Within PBEsol, tetragonal ZrScInAl in #139 is found to have a volume of 20 Å³ per atom. scheelite-type LuVO₄ was studied in r2SCAN-L, where its volume equals 11 Å³ per atom. Measurements on LuVO4 (I41/amd) find a volume of 12.80 Å³/atom (298 K, diffraction). Within LDA, hexagonal BaSn₂ in #194 is found to have a volume of 34 Å³ per atom. In the lab, BaSn2 (P-3m1) shows a volume of 34.65 Å³/atom (293 K, diffraction). Within MACE-MPA-0+D3(BJ) (machine-learned potential), monoclinic InCu₃O₂ in #3 (remark: doubtful: it relaxed to a cell whose proportions differ from the given one's by over 8%) is found to have a volume of 15 Å³ per atom. Within GFN1-xTB (tight binding), orthorhombic ordered GaP₀.₄As₀.₄Sb₀.₂ in #44 is found to have a volume of 24 Å³ per atom. Within PBEsol, orthorhombic Ti₅Ru in #65 (uniaxial [100] strain of +3%) is found to have a volume of 16 Å³ per atom. YPd2Ge2 in I4/mmm (+1% uniaxial strain along [100]) was studied in PBEsol, where its volume equals 18 Å³ per atom. Within r2SCAN, monoclinic Y₄Zr₂C₅N in #8 is found to have a volume of 15 Å³ per atom. Within r2SCAN+rVV10, trigonal Ti₃Sn₂S₅Se₅ in #156 is found to have a volume of 22 Å³ per atom. Within rVV10, trigonal ZrSnS₃Se in #156 is found to have a volume of 24 Å³ per atom. NiAs-type AlP in P63/mmc was studied in PBEsol, where its volume equals 16 Å³ per atom. Within PBEsol, cubic SrMgAgBi in #216 is found to have a volume of 26 Å³ per atom. Within PET-MAD-S 1.6+D3(BJ) (machine-learned potential), tetragonal ScGaAlN₃ in #107 (ε_biax = +4.5% in the (110) plane) is found to have a volume of 10 Å³ per atom. monoclinic ordered AlOI₀.₇₅Br₀.₂₅ in #8 was studied in r2SCAN+D3(BJ), where its volume equals 19 Å³ per atom. Within mBEEF, cubic LiCo₂Si in #225 is found to have a volume of 10 Å³ per atom. TaAgAl in Imma was studied in HSEsol, where its volume equals 16 Å³ per atom. monoclinic Rb₂AuInBr₄ in #10 was studied in PBEsol, where its volume equals 37 Å³ per atom. Within SevenNet-0 (machine-learned potential), HfIr2Pt in Cmmm is found to have a volume of 16 Å³ per atom. Within LDA, rhombohedral VB₃ in #166 is found to have a volume of 8 Å³ per atom. orthorhombic TaNb₂N in #65 was studied in PBEsol, where its volume equals 15 Å³ per atom. Within PET-MAD-S 1.6 (machine-learned potential), cubic Pd₇Hg in #225 is found to have a volume of 16 Å³ per atom. Within PBEsol, orthorhombic VW in #67 is found to have a volume of 14 Å³ per atom. cubic WFe₂ in #227 was studied in r2SCAN+rVV10, where its volume equals 13 Å³ per atom. tetragonal HfPd₅Zn in #123 was studied in PET-OMat-S (machine-learned potential), where its volume equals 17 Å³ per atom. ZnTe in F-43m (at 4 GPa) was studied in PBEsol, where its volume equals 26 Å³ per atom. When ZnTe (F-43m) at ambient pressure is measured, the volume is 28.22 Å³/atom (diffraction). tetragonal Ta₂Ni₄Al₃Ge₃ in #139 was studied in r2SCAN+rVV10, where its volume equals 13 Å³ per atom. B2 IrAl in #221 (ε_biax = +2.25% in the (110) plane) was studied in HSE06, where its volume equals 14 Å³ per atom. trigonal GePb₁₀C in #156 was studied in BEEF-vdW, where its volume equals 39 Å³ per atom. Cu3Au2Sn in C2/m was studied in LDA (remark: doubtful: it relaxed to a cell whose proportions differ from the given one's by over 8%), where its volume equals 15 Å³ per atom. IrCo3Al4 in P4/mmm was studied in vdW-DF2, where its volume equals 13 Å³ per atom. Within PBEsol, NaNbO3 in P4mm is found to have a volume of 12 Å³ per atom. When NaNbO3 (Pbcm) is measured, the volume is 11.89 Å³/atom (diffraction). Within MS-PBEl, tetragonal ordered LiMg₀.₅Zn₀.₅As in #115 (1/1 superlattice) is found to have a volume of 19 Å³ per atom.